Simulation summary

Crystal  Space group  System  experiment  Method  Remark  Result
Cu2KRbSe2  No. 164  -  -  WC  doubtful: the gap is so narrow that the bands may be crossed or inverted  calculated Eg^dir 0.109 eV
GaAsS3Se  No. 1  -  -  HSE06  -  calculated band gap Eg 2.46 eV
PbSnSr6NF  No. 216  -  -  PBEsol  without LO-TO splitting  highest optical phonon frequency at Γ 374 cm-1
Ca2Sr3BaO6  No. 12  -  -  vdW-DF-cx  doubtful  hole effective mass mh* harmonically averaged over directions 0.850 m_e
Sn2PtS3Se3  P3m1  at 2 GPa  -  PET-OMAD-S+D3(BJ) (machine-learned potential)  doubtful: it relaxed to a cell whose proportions differ from the given one's by over 8%  mean atomic volume 19.7 Å³ per atom
MgY2Rh2  Immm  at 3 GPa  -  r2SCAN  -  mean atomic volume 20.2 Å³ per atom
chromium disilicide  No. 70  +3% biaxial strain in the (001) plane  unstrained CrSi2 (P6222): smallest direct gap 0.67 eV (optical absorption)  revM06  -  calculated Eg^dir 2.557 eV; strain energy 18.83 meV atom⁻¹; average in-plane stress (tensile positive) 8.395 GPa
Pb2BeMgAs4  No. 82  -  -  r²SCAN+rVV10+SOC  -  calculated band gap Eg 0.00 eV
AuZr2C  No. 166  -  -  PBEsol  -  bulk resistivity × MFP, directional mean 10.86 10⁻¹⁶ Ω m²; ab-plane ρ × λ 9.546 10⁻¹⁶ Ω m²; ρλ figure of merit for c-axis transport 14.99 10⁻¹⁶ Ω m²; ν_VRH 0.305; polycrystalline longitudinal sound velocity 5.107 km/s; isotropic aggregate VS 2.705 km/s
Y4P3Sb  No. 65  -  -  PBEsol  without LO-TO splitting  highest optical phonon frequency at Γ 296 cm-1
Sc4As3S  No. 65  -  -  MS-B86bl  -  density of states N(E) averaged over approximately EF ± 0.2 eV 0.231 states/eV per atom
Ta3RuCN3  Pm  -  -  r²SCAN+SOC  -  density of states N(E) averaged over approximately EF ± 0.2 eV 0.156 states/eV per atom
Al4InAuY  No. 123  -  -  HSE06  -  density of states N(E) averaged over approximately EF ± 0.2 eV 0.256 states/eV per atom
Ta5V3  No. 123  -  -  r²SCAN+rVV10+SOC  -  mean atomic volume 16.1 Å³ per atom
rutile SnO2  P42/mnm  +1.2% biaxial strain in the (110) plane  unstrained SnO2 (P42/mnm): volume 11.91 Å³/atom (diffraction)  PBEsol+D3  -  mean atomic volume 12.2 Å³ per atom
GaPdBa  No. 129  -  -  PBEsol  -  a-axis length 4.573 Å; lattice parameter c 7.714 Å; density ρ 6.454 g/cm³; nearest-neighbor distance averaged over all atoms 2.805 Å
Ca2SrNAs  No. 123  -  -  LDA  -  calculated Eg^dir 0.205 eV
thortveitite-type cobalt pyroarsenate  -  -  -  PBEsol  doubtful: it relaxed to a cell whose proportions differ from the given one's by over 8%  maximum site-projected spin moment 2.528 μB; isotropic shear modulus μ (Hill approximation) 36.86 GPa; aggregate Young's modulus Y (VRH) 101.7 GPa; ν_VRH 0.379; polycrystalline longitudinal sound velocity 6.198 km/s; isotropic aggregate VS 2.736 km/s
Cu2NaPSeS3  No. 8  -  -  r2SCAN  -  average electron effective mass 1.88 m_e
HgCd3Se4  No. 160  -  -  Stillinger-Weber (force field)  without LO-TO splitting  highest optical phonon frequency at Γ 257 cm-1
aluminum antimonate  No. 4  -  -  r2SCAN  -  minimum optical phonon frequency ω_min at the Γ point (imaginary modes negative) -30.30 cm-1
Ta2NbSi  Ama2  -0.5% biaxial strain in the (010) plane  -  PBEsol  -  calculated band gap Eg 0.00 eV
MnTa3  No. 123  -  -  OFR2  -  mean atomic volume 15.9 Å³ per atom
L11 NiCu  No. 166  -  -  r²SCAN+rVV10  doubtful  net magnetic moment μ 0.14 μB per atom